Computed values

Crystal, Symmetry, System, observed, Theory, Remark, Result
Ag4 Ba2 In1 Si3, "P-4m2, No. 115", -, -, PET-OMat-S (machine-learned potential), -, E_form -0.2 eV per atom
B1 zinc monosulfide, -, -0.8% (001) biaxial strain, "unstrained ZnS (16-layer polytype, P63mc): volume 19.78 Å³/atom (diffraction)", PET-OMat-S (machine-learned potential), -, mean atomic volume 17 Å³/atom
Ga1 Mn2 Ta1, "P4/mmm, No. 123", -, -, DFT (PBEsol), -, orbital contribution to the magnetic moment of the most magnetic element 0.036 μB; polycrystalline Poisson's ratio ν (Hill average) 0.297; longitudinal acoustic velocity (polycrystalline average) 5.501 km s⁻¹; transverse elastic wave velocity in the polycrystal 2.954 km s⁻¹; θ_D^el 417.1 K
Co2 Fe4 Ni3 Pd1, "Amm2, No. 38", -, -, BEEF-vdW, doubtful: it includes the strain energy of another functional's geometry, E_form 0.0 eV per atom
S2 Se2 Te2 W3, "P3m1, No. 156", under 1 GPa pressure, -, HSE06+D3, -, electron effective mass m* 0.53 mₑ
Cu3 Sn1, "I4/mmm, No. 139", -, -, HSE06 hybrid DFT, -, density of states N(E) averaged over approximately E_F ± 0.2 eV 0.168 states/eV per atom; average band velocity magnitude at E_F 12.07 10⁵ m/s
Ba1 Pb1 Se3, "I4/mcm, No. 140", -, -, MS-PBEl, -, density of states N(E) averaged over approximately E_F ± 0.2 eV 0.071 states/eV per atom
As1 P3 Sc8 Se4, "R-3m, No. 166", -, -, r2SCAN meta-GGA, -, density of states N(E) averaged over approximately E_F ± 0.4 eV 0.391 states/eV per atom
IrO2, P42/mnm, -, "formation enthalpy -0.838 eV/atom (298 K, Barin thermochemical tables)", DFT-LDA, -, E_form -1.2 eV per atom
cadmium metagermanate perovskite, -, -, -, optPBE-vdW, doubtful: it includes the strain energy of another functional's geometry, E_form -1.5 eV per atom
Pt1 Si4 Ti2 Zr1, "Pm, No. 6", +0.8% (001) biaxial strain, -, r2SCAN meta-GGA, -, density of states N(E) averaged over approximately E_F ± 0.2 eV 0.467 states/eV per atom; E(ε) − E(0) 1.393 meV per atom; average in-plane stress (tensile positive) 1.772 GPa
Ir1 Ni2 Pt1 Ti2 Tl2, "P-4m2, No. 115", -, -, r2SCAN meta-GGA, -, E_form -0.2 eV per atom